Crystal	Space group	experimental value	Theory	Mean atomic volume [Å^3/atom]
lanthanum aluminate (LaAlO3)	I4/mcm, No. 140	LaAlO3 (Pm-3m): volume = 11.11 Å³/atom (diffraction)	r2SCAN	10.9